First-principles data

r²SCAN run on ordered Ga0.5Al0.5 (Aem2) finished: energy of formation = 0.06 eV/atom
PBEsol run on C15 MgZn2 (Fd-3m) finished: energy of formation = -0.14 eV/atom; vs expt.: MgZn2 (P63/mmc): formation enthalpy = -32.7 kJ/mol (298 K, tin solution calorimetry)
r²SCAN run on NiPtBe2 (Fm-3m) finished: density = 11.21 g/cm³, energy above competing phases = -31 meV/atom, cohesive energy = 5.13 eV/atom, states at Fermi level = 0.36 per eV per atom
r²SCAN run on Li4MgTiAl2 (R-3m) finished: largest atomic moment = 1.20 μB, magnetisation = 0.00 T, size of the spin polarisation at Fermi level = 0.0 %, lead of parallel spins over the best other order = -14 meV per magnetic atom